We ran evGW0 on orthorhombic AlSnO(BO3) [Pnma, No. 62] and found that its calculated Eg is 4.62 eV. Measurements on AlSnO(BO3) (Pnma) find a band gap of 3.73 eV (powder, UV/Vis diffuse reflectance).
We ran GGA-PBEsol on cubic Hf3TiC3N [Pm-3m, No. 221] and found that its logarithmic average phonon frequency ω_log is 38.4 meV, its London penetration depth λL in the clean limit is 48 nm, its ξ0 (clean limit) is 2336 nm and its λ × mean-squared phonon energy is 963 meV².
When tetragonal dysprosium disulfide [P4/nmm, No. 129] is calculated with r2SCAN, for the best-conducting or the mean polarisation, the lowest plasmon energy (best-conducting or mean polarization) is 2.55 eV.
When cotunnite-type zirconium dioxide is calculated with r2SCAN, of the electrons alone, at long wavelengths, the n is 2.401 and the birefringence is 0.038. Experimentally, ZrO2 (baddeleyite, P21/c) has a size of the birefringence of 0.07 (greatest minus least index). Experimentally, ZrO2 (phase not stated) has a refractive index of 2.2 (average index).
When trigonal BaAcGaSi3 [P3m1, No. 156] is calculated with r²SCAN, the crystallographic density Dx is 5.73 g/cm^3, the atomization energy per atom is 4.29 eV atom⁻¹ and the electronic density of states at the Fermi level N(EF) is 0.397 per eV per atom.
When Ca2PtTiO6 [P21/c] is calculated with r²SCAN, the crystallographic density Dx is 6.13 g/cm^3, the decomposition energy ΔEd (compound minus competing phases) is 23 meV per atom and the atomization energy per atom is 5.75 eV atom⁻¹.
When cubic LiPdCd2 [Fm-3m, No. 225] is calculated with r²SCAN, the total solar absorptance of a smooth, flat surface is 19 %, the plasmonic quality factor −ε1/ε2 at 633 nm is 4.49, the spectral reflectance at 633 nm is 90 %, the visible light transmission (VLT) at 10 nm film thickness is 60 %, the 633 nm reflectivity contrast between light polarizations is 0 points and the ωp,mid/ωp,max (principal values) is 1.
We ran r²SCAN on LaCd2 [P6/mmm] and found that its crystallographic density Dx is 7.51 g/cm^3, its decomposition energy ΔEd (compound minus competing phases) is -39 meV per atom and its electronic density of states at the Fermi level N(EF) is 0.76 per eV per atom.
We ran r2SCAN+rVV10 on PbO [C2/c] and found that its net magnetization is 0.00 μ_B/atom.
When orthorhombic Tl2Ag2SiSe4 [Ibam, No. 72] is calculated with r²SCAN, the calculated Eg is 1.54 eV.
We ran GGA-PBE on trigonal CdSb2O6 [P-31m, No. 162] and found that its CBM effective mass is 0.24 mₑ.
We ran r²SCAN on cubic ScPtZnAl [F-43m, No. 216] and found that its ΔHf is -0.85 eV atom⁻¹.